In experiments on Si0.5Ge0.5 (diamond-type random alloy, Fd-3m), the highest zone-centre phonon is 490 cm⁻¹ (film, 300 K, Raman scattering). B3LYP predicts that ordered Si₀.₅Ge₀.₅ in P3m1 (at 3 GPa) (remark: without LO-TO splitting) has a top zone-centre optical mode of 424 1/cm.
PET-OMat-S (machine-learned potential) predicts that As₄BIn₄Sb in R3m has a second-order elastic constant C44 of 20.97 GPa, a Voigt-Reuss-Hill Poisson ratio ν_VRH of 0.359, an empirical Vickers hardness estimate of 2.284 GPa, a longitudinal wave velocity of the polycrystalline aggregate of 3.597 km/s, a polycrystalline shear wave velocity of 1.685 km/s and a Θ_D (elastic) of 186.5 K.
r2SCAN predicts that ScAl3Ga2N6 in P3m1 has a direction-averaged hole mass m_h (harmonic mean) of 0.746 mₑ.
HSE06 predicts that SnSiC in P-3m1 (-3% uniaxial strain along [1-100]) (remark: without LO-TO splitting) has a top zone-centre optical mode of 887 1/cm.